Simulation summary

Compound  Space group  System  measured  Method  Remark  Result
tetragonal Ba2ThTe4  I-42d  -  -  DFT-HSE06  -  calculated Eg 1.8 eV
tetragonal La2SiO4(SO4)  I-4  -  -  r2SCAN+rVV10  -  net spin moment 0.0 Bohr magnetons per atom
Ce8BiTh3O24  P3m1  -  -  DFT-r2SCAN  the magnetic order is undecided  max. atomic moment 0.14 μB; magnetization 0.02 T
Lu2Hf3ZrC3N3  Pmma  -  -  DFT-r2SCAN  -  D_calc 11.53 g cm⁻³; decomposition energy (negative if stable) 28 meV atom⁻¹; cohesive energy 7.44 eV per atom; density of states at the Fermi level 0.13 per eV per atom
rhombohedral BaTiF6 (barium hexafluorotitanate)  R-3  -  -  DFT-r2SCAN  -  heat of formation -4.0 eV per atom
Cu4S3  P63/m  -  -  DFT-r2SCAN  -  shear modulus 15 GPa; Young's modulus of elasticity 42 GPa
trigonal KTa8C4Se8  P-3m1  (0001)-oriented surface, slab: large  -  BEEF-vdW, on RPBE's structures  -  O adsorption energy (BEEF-vdW) 2.09 eV
orthorhombic SrNb8O14  Pbam  -  -  DFT-r2SCAN  -  shear modulus 108 GPa; Young's modulus of elasticity 272 GPa
orthorhombic Bi2CuO4 (copper bismuth oxide)  Pbam  -  Bi2CuO4 (kusachiite, P4/ncc): density 8.64 g/cm³ (X-ray density)  r2SCAN+rVV10  -  D_calc 8.03 g cm⁻³; decomposition energy (negative if stable) 126 meV atom⁻¹; cohesive energy 4.04 eV per atom
KLiTiSiO5  P4/nmm  -  -  DFT-r2SCAN  with most of the surface rearranged  average surface energy of the equilibrium crystal shape 0.82 J/m^2; largest {hkl} Wulff area fraction 35 %; equilibrium morphology flatness 1.57; particle elongation (Gibbs–Wulff construction) 1; sphericity of the Wulff shape 0.89; formation energy of a 5-nanometer particle -2.780 eV per atom
orthorhombic RbTa8B2Te8  Pmn2_1  -  -  DFT-r2SCAN  -  shear modulus 11 GPa; Young's modulus of elasticity 28 GPa
hexagonal LiSrAl2N3  P6_3/mmc  -  -  DD-RSH-CAM with spin-orbit coupling  -  calculated minimum direct energy gap less the fundamental gap with the dielectric-dependent range-separated hybrid DD-RSH-CAM 0.80 eV
orthorhombic SrPb6Cu2S8  C222  -  -  DFT-HSE06  -  calculated Eg (direct) 1.36 eV
hexagonal Hf5N4Te3  P-6m2  -  -  DFT-r2SCAN  -  D_calc 10.51 g cm⁻³; cohesive energy 6.30 eV per atom; density of states at the Fermi level 0.127 per eV per atom
CuSiO3  P-62m  (10-10) surface  -  r2SCAN+U+rVV10  -  surface energy 0.2 J/m^2
Zr4TiC5  R-3m  -  -  DFT-r2SCAN  -  atomic volume 12 Å³/atom
Al3O3N  R-3m  -  -  DFT-r2SCAN  -  atomic volume 9 Å³/atom
KSn2Ge3  C2/m  -  -  DFT-r2SCAN  -  net spin moment 0.0 Bohr magnetons per atom
tetragonal NdRuSi  P4/nmm  -  -  r2SCAN+rVV10  -  B0 92 GPa
monoclinic CdZn3Sb2N6  P2_1  (001)-oriented surface  -  r2SCAN+rVV10  -  ionization potential 5.4 eV
La4Ga6O15  Ima2  -  volume 13.54 Å³/atom (293 K, diffraction)  r2SCAN+rVV10  -  atomic volume 13 Å³/atom
InSe  Pnnm  -  InSe (3-layer polytype, R3m): bulk modulus 35 GPa (ultrasonic measurement)  r2SCAN+rVV10  -  B0 32 GPa
orthorhombic PbSm2ZrO7  Imma  -  -  DFT-r2SCAN  4f moments left out  net spin moment 0.0 Bohr magnetons per atom
Zn(OH)Cl  P63mc  -  -  r2SCAN+rVV10  -  D_calc 3.96 g cm⁻³; decomposition energy (negative if stable) 30 meV atom⁻¹; cohesive energy 3.39 eV per atom